Ge substituting for Sb (site 2 of 2) in Ga3AsSb2 in P3m1 (12.5% Ge) was studied in LAK, where its density of electronic states g(E) within roughly 0.4 eV on either side of the Fermi level equals 0.129 states/eV per atom.

The (11-20) surface of anti-CdCl2-type Cs2O in R-3m (4.1 Å film) was studied in r2SCAN, where its mean distance to the closest neighbouring atom equals 2.641 Å, its film thickness measured between the outermost atomic centers equals 2.780 Å and its minimum interatomic distance equals 2.641 Å.

Within SevenNet-0 (machine-learned potential), a neutral missing bromine atom in a sheet of CaBr$_{2}$ (36-atom supercell, Br-rich conditions) is found to have a defect formation energy of 2.76 eV.

the ordered In$_{0.25}$Al$_{0.75}$N(11-20) surface in P3m1, trigonal (8.0 Å thin film) was studied in HSE06@PBE, where its calculated energy gap equals 2.52 eV.

Neutral silicon on the hafnium site (site 1 of 2) in Hf$_{2}$SnSiO$_{8}$ in Cmm2, orthorhombic (24-atom simulation cell) was studied in r2SCAN, where its average outward displacement of the defect's nearest neighbors equals -0.190 Å and its largest displacement of a host atom equals 0.258 Å.

Rb3NbO8 in I-42m was studied in r2SCAN, where its unit cell dimension a equals 7.100 Å and its c-axis lattice parameter equals 7.962 Å. In the lab, it shows a = 7.061, c = 8.063 Å (single crystal, single-crystal X-ray diffraction).

A neutral Cu interstitial in FePI in Pmn21 (24-atom cell) was studied in LDA (remark: doubtful), where its net spin magnetic moment per cell equals 0.008 Bohr magnetons and its largest single-site spin moment (m$_{max}$) equals 0.002 Bohr magnetons.

GaAlNAs in P3m1, trigonal was studied in PBEsol, where its atomic volume equals 16.0 A^3/atom.